DFT results

- tetragonal PdTiSi₂ (P4/mmm): MACE-MPA-0 (machine-learned potential) volume 14.0 Å3/atom
- C6Cl4O2 (P21/c), at 3 GPa: r2SCAN+rVV10 volume 14.3 Å3/atom; vs expt.: C6Cl4O2 (P21/c) at ambient pressure: volume = 16.71 Å³/atom (123 K, diffraction)
- rhombohedral Rh₃CoP₄S₄ (R3): HSE06 volume 14.4 Å3/atom
- rhombohedral NbZrMoN₂ (R3m): PBEsol volume 12.3 Å3/atom
- MoNiAg2Al6 (Amm2): HISS volume 14.9 Å3/atom
- TaNbW2Ru4Co8 (I4mm): SevenNet-l3i5 (machine-learned potential) volume 12.9 Å3/atom
- tetragonal PdTi₂Sb₃ (P4̄m2): r2SCAN volume 20.3 Å3/atom
- rhombohedral Pd₃Te₈ (R3̄), +1.6% uniaxial strain along [0001]: PET-OMAD-S (machine-learned potential) volume 24.7 Å3/atom
- ZnSnGePAs (P1), +1% biaxial strain in the (001) plane: r2SCAN volume 22.3 Å3/atom
- rhombohedral ReV (R3̄m): r2SCAN volume 14.3 Å3/atom
- orthorhombic Sb₄N₆Se (Pnnm): PBEsol volume 20.6 Å3/atom
- Ni5Cu (P-6m2): r2SCAN volume 10.7 Å3/atom
- rhombohedral Cu₆Ge (R3̄m): PBEsol volume 11.9 Å3/atom
- orthorhombic scandium disilicide (Cmcm): r2SCAN+rVV10 volume 16.7 Å3/atom; vs expt.: ScSi2 (P6/mmm): volume = 14.97 Å³/atom (diffraction)
- rhombohedral Ni₆Se (R3̄m): PBEsol volume 11.0 Å3/atom
- monoclinic Sn₃AgNi₃ (Cm): MACE-MPA-0 (machine-learned potential) volume 17.7 Å3/atom
- monoclinic AlGaY₂N₄ (C2/m), +0.5% uniaxial strain along [010]: r2SCAN volume 11.7 Å3/atom
- trigonal potassium fluorogermanate (P3̄m1), +1.2% biaxial strain in the (0001) plane: PBEsol volume 14.4 Å3/atom; vs expt.: unstrained K2GeF6 (P-3m1): volume = 14.13 Å³/atom (diffraction)
- tetragonal Ti₅Te₄ (I4/m), +1.6% biaxial strain in the (100) plane: PET-OMat-S (machine-learned potential) volume 22.2 Å3/atom; vs expt.: unstrained Ti5Te4 (I4/m): volume = 21.65 Å³/atom (diffraction)
- cubic HgCd₃Se₄ (Pm3̄m): MS-PBEl volume 23.4 Å3/atom
- tetragonal Mn₂WVTa₄ (P4/mmm): PET-MAD-S 1.6 (machine-learned potential) volume 15.3 Å3/atom
- Pb2Bi2S7 (Imma): GAM volume 28.6 Å3/atom
- orthorhombic PdNiRh₄Mn₂ (Cmmm): PBEsol volume 12.9 Å3/atom
- cubic Pd₃Lu (Pm3̄m): rev-vdW-DF2 volume 16.7 Å3/atom; vs expt.: volume = 16.35 Å³/atom (diffraction)